Q: What does DFT (r2SCAN) give for FeSiB (space group Cmcm)?
A: The cell volume per atom is 10.0 Å^3/atom.

Task: estimate the DFT (r2SCAN) result for Mn3LiO6 (space group #8).
Answer: cell volume per atom 9.5 Å^3/atom

Q: What does DFT (r2SCAN) give for Ti2Si2O7 (space group #12)?
A: The cell volume per atom is 11.0 Å^3/atom.

Task: estimate the r2SCAN+U result for VCdCuO4 (space group #63).
Answer: cell volume per atom 12.5 Å^3/atom
As measured, it has a volume of 12.72 Å³/atom (diffraction).

Q: What does hybrid DFT (HSE06) give for Zn3CdSe4 (space group #31)?
A: The cell volume per atom is 24.5 Å^3/atom.

Task: estimate the MS2 result for YTa3O9 (space group P21/m).
Answer: cell volume per atom 11.6 Å^3/atom

Q: What does DFT (r2SCAN) give for Pd12Sc3Pa (space group #229)?
A: The cell volume per atom is 16.1 Å^3/atom.

Task: estimate the DFT (r2SCAN) result for Mg3Ga2S6 (space group R-3m).
Answer: cell volume per atom 19.9 Å^3/atom

Q: What does DFT (r2SCAN) give for Mg2ZnS3 (space group Cmc21)?
A: The cell volume per atom is 21.6 Å^3/atom.

Task: estimate the DFT (r2SCAN) result for CoOs (space group Pmma).
Answer: cell volume per atom 12.3 Å^3/atom

Q: What does DFT (r2SCAN) give for Ag7Te2Br3 (space group #36)?
A: The cell volume per atom is 25.6 Å^3/atom.

Task: estimate the DFT (r2SCAN) result for Bi2GaBa (space group #15).
Answer: cell volume per atom 33.5 Å^3/atom

Task: estimate the r2SCAN+rVV10 result for CuSm2CsSe4 (space group #63).
Answer: cell volume per atom 27.9 Å^3/atom
Experimentally, it has a volume of 27.88 Å³/atom (diffraction).

Q: What does DFT (PBEsol) give for CdCu2Nd2 (space group #65)?
A: The cell volume per atom is 22.0 Å^3/atom.

Task: estimate the r2SCAN+rVV10 result for Bi4Se3S3 (space group #26).
Answer: cell volume per atom 26.6 Å^3/atom

Task: estimate the r2SCAN+rVV10 result for MgTl4I6 (space group #229).
Answer: cell volume per atom 43.0 Å^3/atom